According to DFT (LDA), HfSeS (space group P-3m1) has a volume of 21.9 Å³/atom.
At the DFT-PBE level, CdZnSSe (space group Pmm2) shows a volume of 24.6 Å³/atom.
Experimentally, HfPtSi (Pnma) has a volume of 15.91 Å³/atom (diffraction). At the DFT-PBE level, HfPtSi (space group Pnma) shows a volume of 16.3 Å³/atom.
Experimentally, MnNi2Sb (Fm-3m) has a volume of 13.50 Å³/atom (diffraction). According to DFT (LDA), MnNi$_2$Sb (space group P4/mmm) (P4/mmm ordering, 67% unlike pairs) has a volume of 12.6 Å³/atom.
At the MACE-MPA-0+D3(BJ) (machine-learned potential) level, Cd$_2$ZnSe$_3$ (space group I-4m2) (biaxial ε$_∥$ = -3%, (001) plane) shows a volume of 26.2 Å³/atom.
In experiments on Se (P3221), the volume is 26.10 Å³/atom (diffraction). According to PBE+D2, trigonal Se (space group P3$_2$21) has a volume of 26.6 Å³/atom.
According to DFT-PBEsol, B2 W$_{0.5}$Mo$_{0.5}$ (space group Pm-3m) has a volume of 15.5 Å³/atom.
According to vdW-DF, cubic RbCdF$_3$ has a volume of 18.8 Å³/atom.
According to DFT-PBE, PtPd$_2$NiGe$_4$ (space group Pm) has a volume of 16.0 Å³/atom.
According to DFT-r2SCAN, Ti$_3$Ta$_3$Ru$_4$Cu$_2$ (space group P-3m1) (biaxial ε$_∥$ = -1.2%, (0001) plane) has a volume of 14.7 Å³/atom.
In experiments on SnP3 (R-3m) at ambient pressure, the volume is 20.65 Å³/atom (diffraction). At the DFT-PBE level, SnP$_3$ (space group R-3m) (2 GPa) shows a volume of 20.7 Å³/atom.
According to DFT-r2SCAN, Hg$_7$Se$_2$Te$_5$ (space group R3m) has a volume of 33.9 Å³/atom.
Measurements on unstrained PbTiO3 (P4mm) find a volume of 12.68 Å³/atom (298 K, diffraction). At the PBEsol+U level, tetragonal PbTiO$_3$ (space group P4mm) (biaxial ε$_∥$ = +0.8%, (001) plane) shows a volume of 12.5 Å³/atom.
According to PET-MAD-S 1.6 (machine-learned potential), AgCu$_3$Ni$_2$Sn$_2$ (space group Amm2) has a volume of 14.2 Å³/atom.
Measurements on unstrained SrTiO3 (Pm-3m) find a volume of 11.91 Å³/atom (diffraction). At the vdW-DF level, cubic SrTiO$_3$ (space group Pm-3m) (uniaxial [001] strain of +2%) shows a volume of 12.7 Å³/atom.
At the SCAN level, Au$_2$AlSn (space group P-6m2) shows a volume of 20.1 Å³/atom.
According to DFT (LDA), YSc$_2$InN$_4$ (space group I-4m2) (uniaxial [001] strain of -3%) has a volume of 11.9 Å³/atom.
Experiment gives Zr (P63/mmc) at ambient pressure a volume of 23.28 Å³/atom (diffraction). At the EAM (force field) level, α-Zr (space group P6$_3$/mmc) (2 GPa) shows a volume of 22.9 Å³/atom.
At the rev-vdW-DF2 level, Al$_2$B$_2$N$_3$P (space group Pmm2) shows a volume of 11.7 Å³/atom.
According to SevenNet-l3i5 (machine-learned potential), Pd$_2$NiGe$_2$Si (space group P-4m2) has a volume of 15.2 Å³/atom.
When unstrained WRh3 (P63/mmc) is measured, the volume is 14.00 Å³/atom (diffraction). According to SevenNet-l3i5 (machine-learned potential), WRh$_3$ (space group P6$_3$/mmc) (biaxial ε$_∥$ = -1%, (0001) plane) has a volume of 14.4 Å³/atom.
According to MACE-MPA-0 (machine-learned potential), NaCrO2 (space group C2/m) (+3% uniaxial strain along [001]) has a volume of 11.1 Å³/atom.
At the SevenNet-l3i5 (machine-learned potential) level, ZrSi$_3$N$_4$ (space group R-3m) shows a volume of 9.1 Å³/atom.
According to PET-MAD-S 1.6 (machine-learned potential), Hg7SeSTe5 (space group #8) has a volume of 33.2 Å³/atom.
According to r²SCAN+rVV10, HfSnS$_2$Se$_2$ (space group P3m1) (biaxial ε$_∥$ = -1.5%, (0001) plane) has a volume of 23.7 Å³/atom.
At the DFT-PBE level, Hg$_2$Zn$_2$S$_3$Se (space group P3m1) shows a volume of 24.3 Å³/atom.
According to DFT-PBEsol, HgZn$_4$S$_4$Se (space group R3m) has a volume of 21.0 Å³/atom.
At the PW91 level, TaP (space group P-6m2) shows a volume of 15.9 Å³/atom.
According to DFT-r2SCAN, TiWO$_5$ (space group I4mm) (16 GPa) has a volume of 15.3 Å³/atom.
At the GFN1-xTB (tight binding) level, InGaN2 (space group P3m1) (-1.5% biaxial strain in the (0001) plane) shows a volume of 14.7 Å³/atom.
According to DFT-r2SCAN, In$_2$ZrN$_2$S$_2$ (space group P-6m2) has a volume of 17.9 Å³/atom.
At the PET-OMat-S (machine-learned potential) level, InAlPSb (space group P3m1) shows a volume of 28.0 Å³/atom.